Task: estimate the LDA result for ordered AlP₀.₈As₀.₂ (R3m).
Answer: formation energy -0.59 eV per atom

Q: What does GGA-PBEsol give for AlVC₂ (P3m1) ((0001) biaxial strain, ε = -1%)?
A: The computed band gap is 0.00 eV.

Task: estimate the PBEsol+D3(BJ) result for ordered In₀.₅Ga₀.₅Se (R3m).
Answer: volume 25.6 Å³ per atom

Q: What does HSE06@PBE give for ordered Rb₀.₅Li₀.₅S (P3m1)?
A: The computed smallest direct gap is 2.184 eV.

Q: What does GGA-PBEsol give for CdZn5Se3Te3 (P3m1)?
A: The formation energy is -0.48 eV per atom.

Task: estimate the r²SCAN result for ThGeO₄ (I4₁/a) ((001) biaxial strain, ε = -0.75%) (remark: without LO-TO splitting).
Answer: highest zone-center phonon frequency 781 cm⁻¹

Q: What does GGA-PBEsol give for ZrTaN2 (P-3m1)?
A: The volume is 11.4 Å³ per atom.

Q: What does GW (G0W0 from LDA) give for 1T-HfS2 (P-3m1)?
A: The computed band gap is 1.88 eV.
Experimentally, HfS2 (P-3m1) has a band gap of 1.9 eV.

Task: estimate the GGA-PBEsol result for NiWMo₂ (Cmm2) (under uniaxial strain of -0.8% in the [100] direction).
Answer: lattice constant a 3.193 Å, lattice constant b 4.236 Å, lattice constant c 8.406 Å, density 12.69 g/cm³, mean distance to the nearest neighbour 2.560 Å and shortest distance from Ni to its first shell of neighbours 2.526 Å

Task: estimate the LDA (VWN) result for fcc Zr (remark: doubtful: it includes the strain energy of another functional's geometry).
Answer: energy relative to the P6/mmm structure 47.38 meV/atom

Task: estimate the revPBE result for Al.
Answer: volume 16.7 Å³ per atom
As measured, it has a volume of 16.60 Å³/atom (diffraction).

Task: estimate the vdW-DF-cx result for hexagonal close-packed Os.
Answer: density of states within about 0.2 eV of the Fermi level 0.597 states/eV per atom and mean Fermi velocity 7.979 10⁵ m/s

Task: estimate the r²SCAN result for K₂HF (P4/mmm) ((110) biaxial strain, ε = +1%).
Answer: mean electron effective mass 0.75 electron masses

Task: estimate the r2SCAN+D3(BJ) result for NbMoReWS₈ (Pmm2).
Answer: longest distance from W to its first shell of neighbours 2.415 Å

Task: estimate the PBE+D3(BJ) result for BiSbSeTe2 (Cm) (-3% biaxial strain in the (001) plane).
Answer: lattice constant a 19.52 Å, lattice constant b 4.112 Å, lattice constant c 7.522 Å, density 7.342 g/cm³, mean distance to the nearest neighbour 2.968 Å and shortest distance from Se to its first shell of neighbours 2.827 Å

Q: What does PET-OMat-S (machine-learned potential) give for Fe (I4/mmm) ((110) biaxial strain, ε = -2.4%) (remark: doubtful)?
A: The energy relative to the unstrained cell is 9.271 meV/atom and the mean in-plane stress, positive in tension is -7.416 GPa.

Task: estimate the GGA-PBE result for MgCd₂BeS₄ (P3m1).
Answer: hole mass (harmonic mean over directions) 0.524 m_e

Q: What does LDA (VWN) give for WNb₃S₈ (P6̄m2) ((0001) biaxial strain, ε = +1%) (remark: doubtful)?
A: The density of states within about 0.4 eV of the Fermi level is 0.524 states/eV per atom.

Q: What does GGA-PBE give for Sc₂TiAlO₆ (P4/mmm)?
A: The lowest optical phonon at the zone centre (negative if imaginary) is -200.8 cm⁻¹.

Task: estimate the GGA-PBE result for PdAuGe₂ (Pmn2₁).
Answer: density of states within about 0.2 eV of the Fermi level 0.406 states/eV per atom

Q: What does PET-MAD-S 1.6 (machine-learned potential) give for HfZrNb2O8 (Amm2) (+1% biaxial strain in the (001) plane)?
A: The volume is 11.0 Å³ per atom.

Task: estimate the PBE0 result for Ge.
Answer: computed band gap 1.28 eV

Task: estimate the r²SCAN result for NiPdSi₂ (P2₁) ((100) biaxial strain, ε = +1.5%).
Answer: longest distance from Pd to its first shell of neighbours 3.166 Å and strain normal to the (100) plane -1.736 %

Q: What does GGA-PBEsol give for Cd4SeS3 (Pm-3m)?
A: The formation energy is -0.52 eV per atom.